Ta4Pt [R-3m]
functional: PET-OMat-S (machine-learned potential)
elastic constant C44: 58.12 GPa
ν (Hill average): 0.373
aggregate compressional wave velocity VP: 4.070 km s⁻¹
vt (polycrystal): 1.830 km s⁻¹
Debye temperature (elastic): 236.3 K

TeSe2 [C2/m, monoclinic], uniaxial ε_[001] = +2%, ε⊥ = 0
functional: optPBE-vdW
remark: without LO-TO splitting
ω_max(Γ): 190 cm^-1

MgCrO4 [Cmcm]
functional: DFT (PBEsol)
remark: without LO-TO splitting
ω_max(Γ): 1014 cm^-1

Ba2AuCu intermetallic [R3m, rhombohedral], uniaxial ε_[1-100] = +2.4%, ε⊥ = 0
functional: DFT (PBEsol)
min. optical phonon freq. at Γ (imag. as negative): 45.78 cm^-1

TiAl3 intermetallic [P6_3/mmc, hexagonal]
functional: DFT (PBEsol)
remark: without LO-TO splitting
ω_max(Γ): 359 cm^-1

Y2C electride [R-3m, rhombohedral], (0001) plane strained biaxially by +0.8%
functional: DFT (PBEsol)
atomic volume: 23 Å³/atom
observed: unstrained Y2C (R-3m): volume = 22.71 Å³/atom (diffraction)

tin lead silicide Sn3Pb6Si [R3m, rhombohedral]
functional: DFT-LDA
remark: doubtful: it includes the strain energy of another functional's geometry
enthalpy of formation: 0.3 eV atom⁻¹

Ti2NbGa [Fm-3m]
functional: DFT-LDA
atomic volume: 15 Å³/atom